Simulation summary

Calculations on WMoCuAl9 (P312) with GGA-PBEsol (remark: doubtful) yield an intrinsic resistivity at 300 K of 198.1 uOhm cm. Calculations on Ni2SiO4 (Fd-3m) (-0.8% biaxial strain in the (110) plane) with HSE yield a largest on-site spin moment of 1.740 μ_B, an energy difference ΔE with respect to the unstrained lattice of 1.488 meV/atom and a direction-averaged in-plane stress σ_ip (positive for tension) of -3.223 GPa. When unstrained Ni2SiO4 (Pnma) is measured, the ordered moment is 2.03 μB (for Ni, 2 K, neutron powder diffraction). With PBEsol+SOC, we obtain for FeCo2Mg4 (I4/mmm) an average DOS within approximately ±0.2 eV of the Fermi level of 1.196 states/eV per atom, a largest on-site spin moment of 2.152 μ_B and a maximum absolute local orbital moment of 0.108 μ_B. Calculations on In2Ti2O7 (C2/m) with CAM-B3LYP+SOC yield a lowest q = 0 optical phonon frequency ν_opt (minus sign if imaginary) of 118.2 cm⁻¹. With r²SCAN, we obtain for BaSrPtI (P2_1/m) a volume per atom of 35.4 Å³/atom. Calculations on ScCoFeGe2 (I-4m2) (-2.25% biaxial strain in the (001) plane) with r²SCAN yield an out-of-plane strain ε_⊥ for the (001) orientation of 1.984 %. Calculations on AlInGa4PAs5 (Pmm2) with TASK yield a hole effective mass (harmonic mean over directions) of 0.188 m_e. Calculations on KSeO2F (P2_1/m) (-0.8% [100] uniaxial strain) with MACE-MPA-0 (machine-learned potential) yield a lowest q = 0 optical phonon frequency ν_opt (minus sign if imaginary) of 46.19 cm⁻¹. With r²SCAN, we obtain for KTlS (P3m1) a theoretical min. direct gap of 2.001 eV. Calculations on NbS2 (R-3m) (-1.5% (0001) biaxial strain) with GFN1-xTB (tight binding) yield an average DOS within approximately ±0.2 eV of the Fermi level of 1.034 states/eV per atom, an average Fermi velocity of 2.144 10⁵ m/s, an energy difference ΔE with respect to the unstrained lattice of 1.881 meV/atom and a direction-averaged in-plane stress σ_ip (positive for tension) of -1.573 GPa. Calculations on Rb2PtO2 (Immm) with SevenNet-l3i5 (machine-learned potential) yield a VRH shear modulus G of 18.64 GPa, an E_VRH of 49.19 GPa, a ν_VRH of 0.320, an isotropic aggregate V_P of 3.234 km/s, a shear sound speed (polycrystalline) of 1.665 km/s and a Debye temperature from elastic constants of 205.7 K. With rMS-RPBEl, we obtain for MgP2O6 (C2/m) (in the MgAs2O6 lattice) a theoretical min. direct gap of 4.661 eV. With r²SCAN, we obtain for HfW2TiSi4 (Pm) (remark: doubtful) a λ_e-ph of 0.202 and an electron mean free path (EMFP) at 300 K of 8.645 nm. Calculations on Ga3AlAsBi3 (Pmm2) with GGA-PBEsol (remark: metallic, and in good metals electrons carry most of the heat; the lattice part leaves out scattering by electrons, so may be too high) yield a lowest q = 0 optical phonon frequency ν_opt (minus sign if imaginary) of 31.44 cm⁻¹, a κ_l,avg (300 K) of 7.524 W m-1 K-1 and an isotopically pure lattice thermal conductivity κ_pure at 300 K, averaged over x, y and z of 7.550 W m-1 K-1. With SevenNet-0 (machine-learned potential), we obtain for Cs2VMnF6 (Fm-3m) a volume per atom of 16.7 Å³/atom. With r²SCAN+rVV10, we obtain for PbSc2RuO6 (R3) an average DOS within approximately ±0.2 eV of the Fermi level of 0.147 states/eV per atom, a spin polarisation in the vicinity of the Fermi level of -100 % and a largest on-site spin moment of 1.268 μ_B.